Simulation summary

With DFT-PBE, we obtain for the (110) cubic TiPtSi surface in F4̄3m, no. 216 (8.3 Å thick layer) a valence band maximum below the vacuum level of 4.2 eV. As measured, Ni (Fm-3m) has an ordered moment of 0.6 μB (for Ni, reduced to saturation at 0 K). With DFT (LDA), we obtain for Ni in Fm-3m a D(E) averaged from about 0.4 eV below to about 0.4 eV above E_F of 1.571 states/eV per atom, an electron spin polarization in an energy window around E_F of -57.53 % and a maximum local spin moment of 0.597 μ_B. With BLYP, we obtain for the (11-20) surface of CaCd2As2 in P-3m1 (8.9 Å film) (remark: doubtful: it includes the strain energy of another functional's geometry) a surface formation energy of 0.4 J/m². Calculations on the (010) orthorhombic W₃GeSi₅ surface in Fmm2, no. 42 (20.5 Å thick layer) with DFT-PBEsol yield a D(E) averaged from about 0.2 eV below to about 0.2 eV above E_F of 0.368 states/eV per atom. Calculations on a neutral vacant Hf site (VHf) in hexagonal ordered Hf₀.₅Zr₀.₅N in P6̄m2, no. 187 (vs. pure elements, 36 atoms/cell) with PET-MAD-S 1.6 (machine-learned potential) yield a formation enthalpy of 4.1 eV. Calculations on a sheet of CdCl2 in R-3m (4 layers) with r2SCAN+D4 yield an energy of cleavage of 0.2 J/m². With rev-vdW-DF2, we obtain for a neutral vacant Tl site (VTl) in tetragonal Tl₄CdOCl₄ in I4/mmm, no. 139 (vs. pure elements, 30 atoms/cell) a formation enthalpy of 1.8 eV. Calculations on monoclinic ordered CdS₀.₂₅Se₀.₇₅ in Cm, no. 8 with DFT-PBE yield an atomic volume of 29 Å³/atom. With DFT (LDA), we obtain for the (100) tetragonal TiSnO₄ surface in I4̄m2, no. 119 (7.6 Å thick layer) a valence band maximum below the vacuum level of 7.4 eV. With DFT-PBE, we obtain for monoclinic CaLa₅ in C2/m, no. 12 a formation enthalpy of 0.0 eV atom⁻¹. With PBE+U+D3(BJ), we obtain for the (110) surface of Cu4OS in P-43m (9.6 Å film) a calculated E_g (direct) of 0.451 eV. Calculations on the (110) rocksalt titanium monocarbide surface (9.2 Å thick layer) with vdW-DF2 yield a D(E) averaged from about 0.2 eV below to about 0.2 eV above E_F of 0.393 states/eV per atom. With DFT-r2SCAN, we obtain for Zr incorporated on the La sublattice (ZrLa) in orthorhombic LaTiNO₂ in I2₁2₁2₁, no. 24 (1 out of 6) an a of 5.622 angstrom, a cell length b of 5.569 angstrom, a c-axis length of 7.762 angstrom, an average distance from the dopant site to its 5 nearest neighbors of 2.171 angstrom and a change in cell volume per atom of -1.270 %. With HSEsol, we obtain for the (010) orthorhombic InAl₂As₃ surface in Imm2, no. 44 (6.2 Å thick layer) a calculated E_g (direct) of 1.310 eV. Calculations on the (110) CsCl-type LiAg surface (4.4 Å thick layer) with SevenNet-0 (machine-learned potential) yield a surface formation energy of 0.6 J/m². Calculations on hexagonal PdIr₃Co₁₂ in P6̄m2, no. 187 with SevenNet-l3i5 (machine-learned potential) yield a bulk modulus B_0 of 211 GPa. Calculations on orthorhombic VMnB in Fmmm, no. 69 with revTPSS yield a magnetic moment per atom of 0.2 μB per atom. Calculations on a neutral Se vacancy (site 3 of 5) in HfZr4Se10 in R-3m (45-atom cell) with DFT-PBEsol yield a D(E) averaged from about 0.4 eV below to about 0.4 eV above E_F of 0.374 states/eV per atom. With DFT (LDA), we obtain for Sn incorporated on the Sc sublattice (SnSc) in calcite-type scandium orthoborate (12.5% Sn-doped) a total spin magnetic moment of the cell of 0.951 μ_B and a maximum local spin moment of 0.580 μ_B. Calculations on Ru incorporated on the Co sublattice (RuCo) (next to 6 Si and 2 Zr) in orthorhombic Zr₃Co₂Ni₂Si₅ in Pmm2, no. 25 (1 out of 4) with DFT-r2SCAN (remark: doubtful: the average over energy may be far from the value at the Fermi level itself, and can even change the other way) yield a D(E) averaged from about 0.4 eV below to about 0.4 eV above E_F of 0.329 states/eV per atom. Calculations on a sheet of W4Te5Se3 with DFT (LDA) yield a calculated electronic band gap of 0.0 eV. With DFT-PBE, we obtain for the (110) cubic Co₂FeAl surface in Fm3̄m, no. 225 (8.0 Å thick layer) a magnetic moment per atom of 1.2 μB per atom. Calculations on tetragonal IrPd in P4/mmm, no. 123 with DFT-PBE yield a min. optical phonon freq. at Γ (imag. as negative) of 150.1 1/cm. Calculations on tetragonal ordered Ta₀.₅Nb₀.₅Te₄ in P422, no. 89 with PET-MAD-S 1.6 (machine-learned potential) (remark: doubtful: the cell and its end members may not have kept one structure) yield an E_mix (ref. TaTe₄ and NbTe₄, both P4/mcc) of -1.176 meV/atom.